First-principles data

Calculations on 1T-HfS2 (P-3m1) (at 4 GPa) with optB88-vdW yield a computed smallest direct gap of 1.680 eV. Calculations on Mg2BeS3 (Cc) with PBEsol0 yield a computed smallest direct gap of 5.182 eV. Calculations on TeSe3O12 (P2, monoclinic) (+1.5% shear, axes [001] and [010]) with RS-DDH+SOC yield a computed smallest direct gap of 3.370 eV. With HSE, we obtain for Mg2AgAlS4 (I-42m, tetragonal) a computed smallest direct gap of 3.749 eV. Calculations on TlMgAlI2Br4 (C2, monoclinic) with r²SCAN yield a computed smallest direct gap of 3.550 eV. Calculations on SrCaNI (P6_3mc, hexagonal) with GW (G0W0 from HSE06) yield a computed smallest direct gap of 3.603 eV. Calculations on CdI2-type HfSe2 (+1.5% shear, axes [1-100] and [0001]) with HSE06+D3 yield a computed smallest direct gap of 2.224 eV, an energy relative to the unstrained cell of 0.112 meV/atom and a shear stress of 0.090 GPa. When unstrained HfSe2 (1T, P-3m1) is measured, the smallest direct gap is 2.02 eV (reflectivity). Calculations on CsRbHOCl (P1, triclinic) ((001) plane strained biaxially by +0.75%) with GW (G0W0 from HSE06) yield a computed smallest direct gap of 6.100 eV. Calculations on KSrSb (F-43m) with HSE yield a computed smallest direct gap of 2.149 eV. Calculations on LiH4WNS4 (I-4, tetragonal) with evGW0@r2SCAN yield a computed smallest direct gap of 4.084 eV. With r2SCAN+rVV10, we obtain for ScCdAlO4 (R3m, rhombohedral) (using the ScZnAlO4 cell parameters) a computed smallest direct gap of 3.103 eV. With HSE06@PBE, we obtain for Nowotny–Juza LiZnN (uniaxial [111] strain of +1%, laterally clamped) a computed smallest direct gap of 1.855 eV. Experimentally, unstrained LiZnN (F-43m) has a band gap of 1.91 eV (at an unstated temperature). Calculations on baddeleyite TiO2 with r2SCANh yield a computed smallest direct gap of 3.688 eV. Experiment gives TiO2 (anatase, I41/amd) a smallest direct gap of 3.98 eV (experiment quoted from earlier work). Calculations on Cd2HgSe3 (Cc, monoclinic) ((001) plane strained biaxially by +0.75%) with HSE yield a computed smallest direct gap of 0.881 eV, an energy relative to the unstrained cell of 0.741 meV/atom and a mean in-plane stress, positive in tension of 0.649 GPa. Calculations on CsTlTiF6 (P312) with vdW-DF3-opt2 yield a computed smallest direct gap of 4.038 eV. Calculations on ZrSe2Cl2 (P-1, triclinic) with HSE06+D3 yield a computed smallest direct gap of 2.260 eV.